DFT results

Na2PtH4 in I4/mmm, no. 139 | r2SCAN | density: 5.18 g/cm³ | cohesive energy: 2.82 eV/atom | states at Fermi level: 0.103 per eV per atom
InTe in Pm-3m, no. 221 | r2SCAN+rVV10, from the optical spectrum | plasma energy of the free electrons: 6.51 eV
Cs2KLuF6 in Fm-3m | r2SCAN (remark: without LO-TO splitting) | highest zone-center phonon: 499 cm⁻¹
PdSiSe in Pca21, no. 29 | r2SCAN | formation energy: -0.47 eV per atom
KIn2 in Imma, no. 74 | r2SCAN | volume: 31.9 Å³ per atom
Na3PbSb3Te7 in R3, no. 146 | r2SCAN+rVV10 | magnetic moment: 0.00 μB per atom
ThNF in P4/nmm, no. 129 | an optimally tuned hybrid (PBE-based) | tuned share of exact exchange at short range: 17.8 % | spread of the Wannier function that it's tuned on: 3.43 Å²
Ti2IrB2 in Cmmm, no. 65, wavelength: 633, thickness: 10 | r2SCAN | least plasma energy over polarisations: 3.55 eV | energy of the lowest plasmon: 22.97 eV | plasmonic quality −ε1/ε2 at 633 nm: 0.00 | lightness L*: 78 | width of the hyperbolic range of photon energy: 0.00 eV
CsRb2Li3Sb2 in R-3m, no. 166 | r2SCAN | magnetic moment: 0.00 μB per atom
Tl2PtBr4 in I4/mmm | rev-vdW-DF2 | magnetic moment: 0.00 μB per atom
HoPd5Ge3 in Amm2 | r2SCAN (remark: 4f levels left out) | calculated band gap: 0.00 eV
Ti2Ag in I4/mmm | r2SCAN | magnetic moment: 0.00 μB per atom
ZrCuAl in Imma, no. 74 | r2SCAN | density: 6.19 g/cm³ | energy above competing phases: 17 meV/atom | cohesive energy: 4.85 eV/atom | states at Fermi level: 0.51 per eV per atom
NaSn2As2 in R-3m, no. 166 | r2SCAN+rVV10 | highest plasma frequency of any direction: 3.06 eV | difference between the highest and the lowest plasma frequency: 1.09 eV
NbFeSb in F-43m | r2SCAN | calculated band gap: 0.74 eV; vs measured: band gap 0.51 eV (at an unstated temperature, from high-temperature transport measurements)
HgIn2TaSe2 in P-6m2 | r2SCAN+rVV10 | calculated band gap: 0.00 eV